Calculated properties

| Formula | Space group | Case | Functional | Remark | Volume [Å^3/atom] | experiment |
|---|---|---|---|---|---|---|
| Ca2SiTe4 | I-42m, #121 | - | AM05 | - | 38 | - |
| rock-salt ScN | Fm-3m | +3% uniaxial strain along [111] | PET-MAD-S 1.6 (machine-learned potential) | - | 11 | unstrained ScN (Fm-3m): volume 11.46 Å³/atom (diffraction) |
| Ca3CdO4 | Pmmm, #47 | - | r²SCAN+D3(BJ)-ATM | - | 13 | - |
| HgSb2 | P-3m1 | - | HSEsol | - | 28 | - |
| LaTiPt2Ge2 | P-3m1, #164 | - | rev-vdW-DF2 | - | 19 | - |
| TiMoSeTe3 | P3m1, #156 | - | rVV10 | - | 26 | - |
| HfS | I41md, #109 | biaxially strained by -2% in the (001) plane | PBEsol | - | 16 | - |
| BaPtTe | I41md | - | HSE06 | - | 29 | - |
| CoAl | R-3m, #166 | - | r²SCAN | - | 11 | - |
| MoWSe6 | C2/m | - | GAM | - | 24 | - |
| AgCrO2 | Cmcm, #63 | - | r²SCAN | - | 12 | AgCrO2 (R-3m): volume 11.90 Å³/atom (diffraction) |
| ordered Zr0.5Hf0.5Se2 | P2/m, #10 | - | r²SCAN+rVV10 | - | 25 | - |
| TaW4 | R-3m, #166 | biaxially strained by +2% in the (11-20) plane | EAM (force field) | - | 17 | - |
| H4SnNCl3 | R3, #146 | - | rVV10 | doubtful: it relaxed to a cell whose proportions differ from the given one's by over 8% | 19 | - |
| SrPtZnAl2 | I4mm, #107 | - | HSE06 | - | 21 | - |
| BeZnTe2 | P-4m2, #115 | ε_[001] = -0.75%, uniaxial | PET-OMAD-S (machine-learned potential) | - | 25 | - |